Simulation summary

Within mBJ, a Bi_Si center in Ca2GeSiN4 in #82 (1 in 4) is found to have a cell spin magnetic moment of 1 μ_B and a maximum local spin moment of 0.195 μ_B.

Within HSE, LaSc2NO2 in P-3m1 is found to have a theoretical band gap Eg of 0.00 eV.

Rb substituting for K (8-fold site) in K2As3 in Fmmm (1 in 12) was studied in AM05, where its theoretical largest Eg near the Fermi energy equals 0.365 eV and its theoretical energy gap between occupied and unoccupied states equals 0.365 eV.

Within SCAN+rVV10, Pb4SSe2Te in #160 is found to have a theoretical largest Eg near the Fermi energy of 0.662 eV and a theoretical energy gap between occupied and unoccupied states of 0.662 eV.

Within r2SCAN+D3(BJ), Ca2RhGeSn in #12 (remark: doubtful: it includes the strain energy of another functional's geometry) is found to have a heat of formation of -0.80 eV atom⁻¹.

An Y_La center (site 2 of 3) in La2O3 in #148 (1 in 12) was studied in vdW-DF3-opt1, where its energy of substitution equals -0.46 eV.

Within optPBE-vdW, Zn6MgO7 in #8 is found to have a theoretical largest Eg near the Fermi energy of 1.103 eV and a theoretical energy gap between occupied and unoccupied states of 1.103 eV.

A slab model of the (100) surface of ZrMgSb (about 11 Å thick (on the ordered crystal's own axes), with Zn for the outermost Mg) was studied in r²SCAN, where its work function Φ equals 3.93 eV.

Within GGA-PBEsol, a Pd_Te^0 center in Pd7Te in #225 (32-atom cell, Te-rich) is found to have an E_f of 0.99 eV.

Ni4Co(100) in #12 (7.1 Å film) was studied in GGA-PBEsol, where its net spin moment equals 0.86 Bohr magnetons per atom.

An Al_Pt^0 center in Al6CuPt in #123 (32-atom cell, from the pure elements) was studied in revTPSS (remark: doubtful: it includes the strain energy of another functional's geometry), where its E_f equals 1.98 eV.

Sc2BiY5O12 in #1 was studied in SevenNet-0 (machine-learned potential), where its bulk elastic modulus equals 139 GPa.

Within HSE, delafossite InAgO2 in #166 is found to have an electron effective mass of 0.32 m_e.

A Hf_Zr center in Zr3Y5N8 in #166 (1 in 6) was studied in HSE, where its D(E) averaged from about 0.4 eV below to about 0.4 eV above EF equals 0.180 states/eV per atom.

GaIn4PSb4(010) in #8 (8.9 Å film) was studied in GGA-PBEsol, where its valence band maximum below the vacuum level equals 4.68 eV.

Measurements on undoped SnSe2 (P-3m1) find a band gap of 1.2 eV (300 K, optical absorption). Within HSE06+D3(BJ), a Te_Se center in CdI2-type SnSe2 (1 in 18) is found to have a theoretical largest Eg near the Fermi energy of 1.137 eV and a theoretical energy gap between occupied and unoccupied states of 1.137 eV.

Within r2SCAN+SOC, HfTaSi in P4/nmm is found to have a D(E) averaged from about 0.2 eV below to about 0.2 eV above EF of 0.376 states/eV per atom.

A Sn_Hf^0 center in SnHfSe2Te2 in #164 (24-atom cell, from the pure elements) was studied in r2SCAN+D3(BJ), where its E_f equals 3.17 eV.

CuCsAs(010) in #12 (6.2 Å film) was studied in N12, where its valence band maximum below the vacuum level equals 2.71 eV.

Ti4Pd4Zn in I4/mmm was studied in PET-OMat-S (machine-learned potential), where its c44 equals 55.58 GPa, its Poisson's ratio (Voigt–Reuss–Hill average) equals 0.372, its longitudinal sound velocity vl (polycrystalline) equals 4.782 km/s, its aggregate shear-wave velocity VS equals 2.161 km/s and its Debye temperature from elastic constants equals 290.4 K.

Within PET-OMAD-S (machine-learned potential), a Se_S center (site 2 of 2) in Y6SbP2S3 in #2 (1 in 9) is found to have an energy of substitution of 0.43 eV.

Pb2MgSSe2(100) in #44 (10.2 Å film) was studied in r²SCAN, where its γ_surf equals 0.61 J/m².

Ag5MgSr in #119 was studied in GGA-PBEsol, where its c33 equals 128.9 GPa, its c44 equals 21.93 GPa, its Poisson's ratio (Voigt–Reuss–Hill average) equals 0.340, its longitudinal sound velocity vl (polycrystalline) equals 3.698 km/s, its aggregate shear-wave velocity VS equals 1.820 km/s and its Debye temperature from elastic constants equals 224.2 K.

The (100) surface of Pt8Sn in I4/mmm (8.4 Å film) was studied in GGA-PBEsol (remark: doubtful), where its D(E) averaged from about 0.2 eV below to about 0.2 eV above EF equals 1.218 states/eV per atom.

S substituting for P in BaPd2PSb in Fmmm (1 in 6) was studied in LDA (remark: doubtful: it includes the strain energy of another functional's geometry), where its energy of substitution equals -0.83 eV.

ZnCuLa2Si2(11-20) in #187 (6.2 Å film) was studied in HSE, where its work function Φ equals 3.60 eV.

An Os_Ru center in RuLa3 in #62 (1 in 8) was studied in TASK, where its D(E) averaged from about 0.4 eV below to about 0.4 eV above EF equals 0.924 states/eV per atom.

An Au_V center (12-fold site) in V3B2 in #127 (1 in 18) was studied in TASK, where its D(E) averaged from about 0.4 eV below to about 0.4 eV above EF equals 0.386 states/eV per atom.

In experiments on In2Te5 (phase not stated), the formation enthalpy is -175.3 kJ/mol (298.15 K). Within PET-OMat-S+D3(BJ) (machine-learned potential), In2Te5(I) in Cc is found to have a heat of formation of -0.20 eV atom⁻¹.

A Tl_Zn^0 center in ZnTlLiSe2 in #12 (30-atom cell) was studied in r²SCAN, where its cell spin magnetic moment equals 0.989 μ_B and its maximum local spin moment equals 0.159 μ_B.

A Ga_Al center (site 2 of 2) in Al2CuAg3 in #156 (1 in 8) was studied in BLYP (remark: doubtful: it includes the strain energy of another functional's geometry), where its energy of substitution equals 0.26 eV.

Na3Fr2Br5(010) in #12 (9.3 Å film) was studied in rMS-RPBEl, where its theoretical band gap Eg equals 4.39 eV.